{"formula": "ordered Sc0.5In0.5N", "sg": "Cm, monoclinic", "xc": "DFT (PBE)", "cell volume per atom [Å³/atom]": 15.3}
{"formula": "Mn2NCl", "sg": "R-3m", "xc": "DFT (PBE)", "remark": "not the ground state", "cell volume per atom [Å³/atom]": 12.7}
{"formula": "beta-yttrium disilicate", "sg": "C2/m, monoclinic", "case": "+1.5% uniaxial strain along [010]", "xc": "MACE-MPA-0 (machine-learned potential)", "cell volume per atom [Å³/atom]": 13.5, "experiment": "unstrained Y2Si2O7 (C2/m): volume = 12.91 Å³/atom (100 K, diffraction)"}
{"formula": "BaNaAgSnSe4", "sg": "C2", "case": "at 4 GPa", "xc": "revPBE+D3(BJ)", "cell volume per atom [Å³/atom]": 24.8}
{"formula": "ordered Sn0.5Ge0.5", "sg": "P6_3mc, hexagonal", "xc": "MACE-MPA-0 (machine-learned potential)", "cell volume per atom [Å³/atom]": 28.6}
{"formula": "Ta2W3", "sg": "Fmmm, orthorhombic", "case": "+1.2% biaxial strain in the (010) plane", "xc": "EAM (force field)", "cell volume per atom [Å³/atom]": 16.8}
{"formula": "GeAs2S2Te2", "sg": "I-4m2, tetragonal", "xc": "DFT (PBE)", "cell volume per atom [Å³/atom]": 24.0}
{"formula": "silicon clathrate VIII", "case": "+3.6% uniaxial strain along [001]", "xc": "GFN1-xTB (tight binding)", "cell volume per atom [Å³/atom]": 24.5, "experiment": "unstrained Si (Fd-3m): volume = 20.02 Å³/atom (diffraction)"}
{"formula": "In2GaAlAs4", "sg": "R3m", "xc": "DFT-LDA", "cell volume per atom [Å³/atom]": 25.2}
{"formula": "SnO2", "sg": "I-42d", "xc": "MACE-MPA-0+D3(BJ) (machine-learned potential)", "cell volume per atom [Å³/atom]": 22.0, "experiment": "SnO2 (P42/mnm): volume = 11.97 Å³/atom (diffraction)"}
{"formula": "NaFeNb2O6", "sg": "P4/mmm, tetragonal", "xc": "PET-OMat-S (machine-learned potential)", "cell volume per atom [Å³/atom]": 12.9}
{"formula": "LaYO3", "sg": "P3m1", "case": "at 2.5 GPa", "xc": "vdW-DF-cx", "cell volume per atom [Å³/atom]": 14.5}